DFT results

Q: What does PBE give for Co5Ge2Si3 (P4/mmm) (+2.25% biaxial strain in the (001) plane)?
A: The net moment is 0.21 μB per atom.

Task: estimate the PBE0 result for Ba2TiSnO6 (Fm-3m) (at 3 GPa).
Answer: computed smallest direct gap 5.467 eV

Q: What does LDA give for cubic potassium telluride (Fm-3m)?
A: The lattice constant a is 7.940 Å, the density is 2.731 g/cm³ and the mean distance to the nearest neighbour is 3.438 Å.
When it is measured, a = 8.168 Å (antifluorite) and the density is 2.51 g/cm³ (fluorite, X-ray).

Task: estimate the PBE+D3(BJ) result for γ-indium monoselenide (R3m) (ε_[0001] = -3%, uniaxial).
Answer: mean transverse strain 0.587 %

Q: What does PET-OMAD-S (machine-learned potential) give for monoclinic IrPtGeSi (Pm)?
A: The energy of formation is -0.61 eV per atom.

Task: estimate the PBEsol result for MgCd3S2Se2 (P3m1) (on the lattice of MgZn3S2Se2) (remark: without LO-TO splitting).
Answer: top optical phonon 431 cm⁻¹

Task: estimate the PBE0 result for 2H-silicon (ε_[1-100] = +0.5%, uniaxial).
Answer: computed smallest direct gap 2.425 eV
In the lab, unstrained Si (phase not stated) shows a smallest direct gap of 3.4 eV (4 K).

Task: estimate the PET-OMat-S (machine-learned potential) result for monoclinic Pb6S5Se (C2/m) (remark: without LO-TO splitting).
Answer: top optical phonon 215 cm⁻¹

Q: What does optB88-vdW give for tetragonal Sr2TiNbO6 (P4/mmm)?
A: The density of states within about 0.2 eV of the Fermi level is 0.221 states/eV per atom.

Task: estimate the PBE result for hexagonal close-packed rhodium.
Answer: lowest optical phonon at the zone centre (negative if imaginary) 149.3 cm⁻¹

Q: What does LDA give for trigonal PbSi3Ge4 (P3m1)?
A: The density of states within about 0.2 eV of the Fermi level is 0.157 states/eV per atom.

Task: estimate the rev-vdW-DF2 result for trigonal ZrMoSn2S4Se4 (P3m1).
Answer: energy of formation -0.68 eV per atom

Task: estimate the r2SCAN result for a sheet of GaTe (+1% biaxial strain in its plane).
Answer: electron affinity 3.48 eV

Task: estimate the PBE result for rhombohedral Ag2Cl3 (R-3c) (constrained to the Ag2Br3 lattice).
Answer: mean distance to the nearest neighbour 2.780 Å and mean distance from the Cl site to its 4 nearest neighbours 2.805 Å

Task: estimate the LDA result for Hf2ZrTiS8 (P-42m) (at 5 GPa) (remark: doubtful).
Answer: hole mass (harmonic mean over directions) 0.728 m_e

Q: What does LDA give for tetragonal ordered Zr0.25Ti0.75O2 (P-4m2)?
A: The computed band gap is 2.01 eV.

Task: estimate the HSE06 result for trigonal SnGe2Se2Te (P3m1).
Answer: computed band gap 0.54 eV

Task: estimate the SevenNet-0 (machine-learned potential) result for cubic Mg2PtGa (F-43m).
Answer: volume 16.4 Å³ per atom

Q: What does PBEsol give for cubic RuSi2 (Fm-3m) (constrained to the CoSi2 lattice)?
A: The lowest optical phonon at the zone centre (negative if imaginary) is 391.5 cm⁻¹.

Q: What does PBE give for cubic PdMnSb (F-43m) (constrained to the NiMnSb lattice)?
A: The net moment is 1.33 μB per atom.
Experiment gives unstrained PdMnSb (C1b, F-43m) a saturation moment per atom of 1.32 μB.

Q: What does PBEsol give for ZrTiNb2N4 (R3m)?
A: The volume is 10.5 Å³ per atom.

Q: What does PBEsol give for tetragonal Sc6ZnInC2 (P4/mmm)?
A: The density is 4.365 g/cm³, the mean distance to the nearest neighbour is 2.425 Å, the lattice constant a is 4.479 Å, the lattice constant c is 8.987 Å and the mean distance from the Sc site to its 2 nearest neighbours is 2.242 Å.

Q: What does PBE give for β-iron monoboride (Pnma) (+2% (001) biaxial strain, out-of-plane dimension fixed)?
A: The density of states within about 0.2 eV of the Fermi level is 0.830 states/eV per atom, the spin polarisation near the Fermi level is -66.00 %, the largest spin moment on one atom is 1.291 μB and the mean in-plane stress, positive in tension is 11.93 GPa.
In experiments on unstrained FeB (Pnma), the ordered moment is 1.1 μB (for Fe, 4 K, magnetisation).

Task: estimate the PBEsol result for a 2D form of indium monotelluride.
Answer: mean in-plane Young's modulus of the sheet 42.27 N/m

Task: estimate the PBE0@PBE result for t-zirconia (ε_[110] = +0.5%, uniaxial).
Answer: computed smallest direct gap 6.840 eV
As measured, ZrO2 (tetragonal, P42/nmc) has a smallest direct gap of 5.87 eV (film, nanostructure, 5 nm layers in Al2O3 nanolaminate, Al2O3 absorption subtracted, optical transmission and reflection).

Q: What does PBEsol give for monoclinic Fe3Ni5 (Pm)?
A: The volume is 10.7 Å³ per atom.

Task: estimate the PBEsol result for tetragonal SnSi2Ge3 (I-4m2) ((001) biaxial strain, ε = +1%) (remark: without LO-TO splitting).
Answer: top optical phonon 377 cm⁻¹

Q: What does PBEsol give for monoclinic In2GaAlN4 (Pc)?
A: The shortest distance from N to its first shell of neighbours is 1.901 Å and the longest distance from N to its first shell of neighbours is 2.155 Å.

Task: estimate the PBEsol result for tetragonal Al2CoCu (P4/mmm) (+2.4% uniaxial deformation along [110], cell otherwise fixed).
Answer: mean distance to the nearest neighbour 2.476 Å, shortest distance from Co to its first shell of neighbours 2.448 Å and longest distance from Co to its first shell of neighbours 2.488 Å

Task: estimate the HSEsol result for orthorhombic HfZrSi2O8 (Pmmm) (constrained to the HfZrGe2O8 lattice).
Answer: computed smallest direct gap 3.014 eV

Task: estimate the PBEsol0 result for tetragonal Zn5S2Se2Te (I-4m2) (ε_[001] = +3%, uniaxial).
Answer: computed band gap 2.53 eV

Task: estimate the LDA result for monoclinic Nb2W2SSe7 (Pm) ((001) biaxial strain, ε = +2%).
Answer: density of states within about 0.4 eV of the Fermi level 0.451 states/eV per atom